DFT results

Q: What does PBEsol give for zinc-blende gallium nitride (space group F-43m) ((001) biaxial strain, ε = -2.4%)?
A: The volume is 11.1 Å³ per atom.
In experiments on unstrained GaN (P63mc), the volume is 11.52 Å³/atom (diffraction).

Task: estimate the PBE result for BaCa2Ti3O9 (barium calcium titanium oxide) (space group Cmmm) (lattice fixed to that of BaSr2Ti3O9) (remark: doubtful).
Answer: hole mass (harmonic mean over directions) 1.178 m_e

Task: estimate the PBE result for Al5P3As2 (space group R3m).
Answer: lowest optical phonon at the zone centre (negative if imaginary) 60.27 cm⁻¹

Q: What does AM05 give for MnFeP2 (manganese iron phosphide) (space group Cc)?
A: The magnetic moment is 0.36 μB per atom.

Task: estimate the GFN1-xTB (tight binding) result for WMoS3Se (space group R3m) ((0001) biaxial strain, ε = -1.5%).
Answer: hole mass (harmonic mean over directions) 1.277 m_e

Q: What does PBEsol give for MgAg2In (space group Fm-3m)?
A: The density is 8.046 g/cm³, the mean distance to the nearest neighbour is 2.876 Å, the lattice constant a is 6.641 Å and the mean distance from the Mg site to its 8 nearest neighbours is 2.876 Å.

Task: estimate the PBE+D3(BJ) result for hexagonal La2O3 (space group P-3m1) (+0.5% biaxial strain in the (0001) plane).
Answer: energy relative to the unstrained cell 0.585 meV/atom and mean in-plane stress, positive in tension 1.129 GPa

Q: What does LDA give for InB2N3 (space group C2/m) (remark: doubtful: the cells may differ in a second way, such as a distortion that only some of them made, so their differences needn't come from the stated change)?
A: The formation energy is -0.67 eV per atom.

Task: estimate the r²SCAN result for Pb2HfTiO6 (lead hafnium titanium oxide) (space group I4mm) ((100) in-plane biaxial strain of +2%, no out-of-plane cell relaxation).
Answer: hole mass (harmonic mean over directions) 0.573 m_e, energy relative to the unstrained cell 8.788 meV/atom and mean in-plane stress, positive in tension 5.340 GPa

Q: What does r²SCAN give for CdSnGe2O7 (space group C2) (uniaxial strain ε = +2% along [100])?
A: The volume is 13.0 Å³ per atom.

Q: What does r2SCAN+rVV10 give for alpha-tungsten diphosphide (uniaxial strain ε = +3% along [001])?
A: The density of states within about 0.2 eV of the Fermi level is 0.200 states/eV per atom.

Q: What does GFN1-xTB (tight binding) give for titanium dioxide-B?
A: The calculated smallest direct gap is 2.125 eV.
Experimentally, TiO2 (anatase, I41/amd) has a smallest direct gap of 3.98 eV (experiment quoted from earlier work).

Task: estimate the PBEsol result for Sc2O2S (space group P63/mmc).
Answer: volume 13.3 Å³ per atom
Experiment gives Sc2O2S (P63/mmc) a volume of 13.43 Å³/atom (diffraction).

Q: What does PBE+D3(BJ) give for NbPtTe4 (space group P2/m) (at 1.5 GPa)?
A: The volume is 25.0 Å³ per atom.

Q: What does HSE06@PBE give for Hf3PtS8 (space group P2/m)?
A: The calculated band gap is 1.62 eV.

Q: What does PBEsol give for tetragonal perovskite SRO (space group I4/mcm) ((001) biaxial strain, ε = -2%)?
A: The density of states within about 0.2 eV of the Fermi level is 0.551 states/eV per atom, the spin polarisation near the Fermi level is -12.61 %, the largest spin moment on one atom is 0.812 μB, the energy relative to the unstrained cell is 9.778 meV/atom and the mean in-plane stress, positive in tension is -6.235 GPa.
As measured, unstrained SrRuO3 (perovskite, Pnma) has an ordered moment of 1.4 μB (for Ru, neutron diffraction).

Q: What does PBEsol give for GaInP2 (gallium indium phosphide) (space group P3m1)?
A: The calculated band gap is 0.65 eV.
As measured, Ga0.5In0.5P (alloy, F-43m) has a band gap of 1.98 eV.

Task: estimate the PBEsol result for NaTiNBr (space group R3m) ((11-20) biaxial strain, ε = +1%).
Answer: strain normal to the (11-20) plane -0.399 %

Task: estimate the HSE06@PBE result for a 2D sheet of Sb2Se2Te (uniaxially strained in-plane by +1.5%, normal to a shortest lattice vector).
Answer: ionization energy 5.73 eV

Task: estimate the PBE result for orthorhombic potassium niobate (starting from the Pm structure).
Answer: energy relative to the Amm2 structure 0.00 meV/atom

Task: estimate the LDA result for hexagonal close-packed silver ((0001) biaxial strain, ε = -1%) (remark: without LO-TO splitting).
Answer: highest zone-center phonon 187 cm⁻¹

Task: estimate the PET-OMat-S (machine-learned potential) result for monoclinic nickel tungstate (uniaxial strain ε = -1.2% along [001]).
Answer: volume 11.2 Å³ per atom
Experimentally, unstrained NiWO4 (P2/c) has a volume of 10.65 Å³/atom (diffraction).

Q: What does MACE-MPA-0 (machine-learned potential) give for Ba3TaTi2O9 (barium tantalum titanium oxide) (space group P4/mmm) ((001) in-plane biaxial strain of +2%, no out-of-plane cell relaxation)?
A: The energy relative to the unstrained cell is 12.40 meV/atom and the mean in-plane stress, positive in tension is 6.920 GPa.

Task: estimate the LDA result for CaZnO2 (calcium zinc oxide) (space group P3m1).
Answer: volume 13.9 Å³ per atom

Q: What does SevenNet-l3i5 (machine-learned potential) give for Mg2ZrGeO6 (space group R3)?
A: The formation energy is -2.55 eV per atom.

Q: What does PBE give for RbAgCl2 (space group P-3m1)?
A: The density is 3.858 g/cm³, the mean distance to the nearest neighbour is 2.965 Å, the lattice constant a is 4.236 Å, the lattice constant c is 7.319 Å and the mean distance from the Cl site to its 3 nearest neighbours is 2.863 Å.

Q: What does SevenNet-l3i5 (machine-learned potential) give for Sr3Nb2SnO9 (strontium niobium tin oxide) (space group P4/mmm)?
A: The volume is 13.8 Å³ per atom.

Task: estimate the PBE result for ErCo6Sn2Ge4 (erbium cobalt tin germanide) (space group P6/mmm).
Answer: formation energy -0.27 eV per atom

Task: estimate the PET-OMAD-S (machine-learned potential) result for Cd4S3Se (space group P-43m) (uniaxial strain ε = -1% along [110]).
Answer: volume 25.5 Å³ per atom

Task: estimate the HSE06 result for a 2D sheet of tin diselenide (in-plane εxx = εyy = +1.5%).
Answer: calculated smallest direct gap 1.859 eV

Q: What does LDA give for sulvanite-type copper tantalum telluride?
A: The volume is 24.1 Å³ per atom.

Q: What does r²SCAN give for octalithium stannate (space group P63cm)?
A: The bulk modulus is 76 GPa.